DFT results

compound	system	theory	result	expt.
H2FeO2	sheet	r2SCAN	lowest optical phonon at the zone centre (negative if imaginary) 238.9 cm⁻¹	-
ZrSe2	sheet	PBE	lowest optical phonon at the zone centre (negative if imaginary) 94.20 cm⁻¹	-
sinoite (Si2N2O)	uniaxial strain ∥ [001]: -1%	PBEsol	lowest optical phonon at the zone centre (negative if imaginary) 183.8 cm⁻¹; mean electronic relative permittivity 3.397; long-wavelength refractive index (mean over directions) 1.843	unstrained Si2N2O (Cmc21): refractive index = 1.855 (at 589 nm, middle principal value)
B32 LiAl	+1% (111) biaxial strain	r2SCAN	lowest optical phonon at the zone centre (negative if imaginary) 262.6 cm⁻¹	-